[HISS] hexagonal cesium manganese tribromide in P6_3/mmc, no. 194, (0001) biaxial strain, ε = -2% (remark: not the ground state): largest local spin magnetic moment μ_spin = 4.652 μ_B [measured: unstrained CsMnBr3 (P63/mmc): ordered moment = 3.3 μB (for Mn, extrapolated to 0 K, by neutron scattering)]
[PBEsol+DMFT] cubic MgZrPd2 in Fm-3m, no. 225: largest long-lived d-shell local moment in the paramagnetic state = 0.013 μ_B, largest instantaneous d-electron local moment = 0.703 μ_B, quasiparticle mass enhancement 1/Z = 1.008
[DFT (LDA)] Ta4TiV3Fe4 in P2/m (remark: doubtful: it includes the strain energy of another functional's geometry): ΔE_f = -0.26 eV/atom
[DFT (PBEsol)] FeCo9Pt2 in P3m1, +2% biaxial strain in the (11-20) plane: calculated E_gap = 0.00 eV
[HISS] Mg3LuTi2N3O3 in C2/m: calculated E_gap = 0.00 eV
[DFT (LDA)] perovskite potassium tantalum oxide: Poisson's ratio (Hill) = 0.246, speed of sound (longitudinal, polycrystalline) = 7.446 km/s, polycrystalline shear wave velocity = 4.324 km/s, elastic Debye temperature θ_D = 616.6 K [measured: Poisson's ratio = 0.27, Debye temperature = 311 K (single crystal)]
[hybrid DFT (HSE06)] trigonal Ni4Cu5Sn3 in P3m1, no. 156, (11-20) biaxial strain, ε = -0.5%: DOS near E_F (about ±0.4 eV) = 0.325 states/eV per atom, E(ε) − E(0) = 0.467 meV/atom, mean in-plane normal stress in the tension-positive convention = -1.166 GPa
[DFT (PBEsol)] hexagonal scandium monosulphide in P6_3/mmc, no. 194: elastic Debye temperature θ_D = 554.2 K
[DFT (r2SCAN)] rhombohedral RbSbTe2 in R3m, no. 160: conduction-band effective mass = 0.16 m_0
[DFT (LDA)] orthorhombic Na2HgBr4 in Cmmm, no. 65: calculated lowest direct bandgap = 1.795 eV
[rSCAN] trigonal MgZnO2 in P3m1, no. 156, uniaxial [11-20] strain of -3% (remark: doubtful): hole eff. mass (directional harmonic avg.) = 0.876 m_0
[hybrid DFT (HSE06)] tetragonal CrAu2 in I4/mmm, no. 139: average volume per atom = 17.3 A^3/atom
[DFT (r2SCAN)] tetragonal Ni8In in I4/mmm, no. 139, spins antiparallel between neighbouring (001) planes: ρ = 9.465 g/cc, mean NN distance = 2.420 angstrom
[DFT (PBEsol)] trigonal InAl5As4Bi2 in P3m1, no. 156, same cell size and shape as InAl5As4Sb2: elastic constant C44 = 15.02 GPa, Poisson's ratio (Hill) = 0.354, speed of sound (longitudinal, polycrystalline) = 4.159 km/s, polycrystalline shear wave velocity = 1.978 km/s, elastic Debye temperature θ_D = 224.4 K
[DFT (PBEsol)] AgGa2S3I in Cm: Hill shear modulus = 18.24 GPa, VRH Young's modulus = 47.54 GPa, Poisson's ratio (Hill) = 0.303, speed of sound (longitudinal, polycrystalline) = 3.735 km/s, polycrystalline shear wave velocity = 1.985 km/s
[WC] D03 triiron aluminide, +2% equibiaxial strain in (111), other strain components zero: DOS near E_F (about ±0.2 eV) = 0.936 states/eV per atom, mean Fermi velocity ⟨v_F⟩ = 2.529 10⁵ m/s, electron spin polarization in an energy window around E_F = -51.52 %, largest local spin magnetic moment μ_spin = 2.368 μ_B [measured: unstrained Fe3Al (Fm-3m): ordered moment = 1.5 μB (for Fe)]